Calculated properties

crystal & space group & system & functional & remark & result & expt. \\
\hline
In2AlNP2 & P3m1 & (11-20) surface plane, 7.7 Å film & RPBE & - & calculated energy band gap 1.01 eV & - \\
FeW3Co2Ni2 & Cmm2 & - & MACE-MPA-0 (machine-learned potential) & - & volume per atom 12.6 Å³/atom & - \\
WP2 & Cmc21 & (010) surface, 11.2 Å film & DFT-PBEsol & - & workfunction 4.93 eV & - \\
Cd3Hg2S4Se & Cm & neutral Se-on-S antisite (site 3 of 4), 30-atom cell & DFT-HSE06 & - & calculated largest energy gap near the Fermi level 0.916 eV; calculated E_LUMO − E_HOMO 0.916 eV & - \\
YNb2V4Sn6 & C222 & - & PET-OMAD-S (machine-learned potential) & - & GH 77.45 GPa; VRH-averaged elastic modulus E 192.1 GPa; maximum phonon frequency at Γ (simulation cell) 271.8 cm⁻¹; formation energy referenced to the P6/mmm phases of YNb6Sn6 and YV6Sn6 16.43 meV atom⁻¹; Voigt-Reuss-Hill Poisson ratio ν_VRH 0.240; polycrystalline longitudinal elastic wave velocity vl 5.315 km s⁻¹ & - \\
C54 titanium disilicide & Fddd & - & DFT-PBEsol & - & DOS within ~0.4 eV of EF 0.366 states/eV per atom & - \\
ZrCuSiP & P4/nmm & (1 0 0) surface plane, 5.3 Å film & MACE-MPA-0 (machine-learned potential) & - & surface energy 1.68 J m⁻² & - \\
beta-gallium monosulfide & - & - & DFT (LDA) & doubtful & effective mass of electrons 0.18 m_e & - \\
ordered GeSe0.5Te0.5 & P21/m & freestanding sheet, 1 layer & rev-vdW-DF2 & - & cleaving energy 0.48 J m⁻² & - \\
zirconium(IV) oxide & Pnma & (0 1 0) surface plane, 6.8 Å film & DFT-PBE & - & calculated energy band gap 3.54 eV & bulk ZrO2 (P21/c): band gap 5.5 eV \\
α-quartz germanium(IV) oxide & - & (0001) surface plane, 7.5 Å film & HSE06@PBE & - & conduction band minimum below the vacuum level 4.80 eV & - \\
Cd2Zn4S3Se3 & Cm & - & r2SCAN+SOC & doubtful: it includes the strain energy of another functional's geometry & enthalpy of formation -0.85 eV atom⁻¹ & - \\
AgAl & P3m1 & - & DFT-PBEsol & - & DOS within ~0.4 eV of EF 0.321 states/eV per atom & - \\
HfGeSi4N8 & R3m & - & GFN1-xTB (tight binding) & - & bulk modulus B0 203 GPa & - \\
HfSnS2Te2 & Pm & - & DFT-PBEsol & - & DOS within ~0.2 eV of EF 0.278 states/eV per atom & - \\
Zr2SeTe3 & P3m1 & neutral Se vacancy, 24-atom cell, from the pure elements & DFT (LDA) & doubtful: it includes the strain energy of another functional's geometry & formation energy 3.83 eV & - \\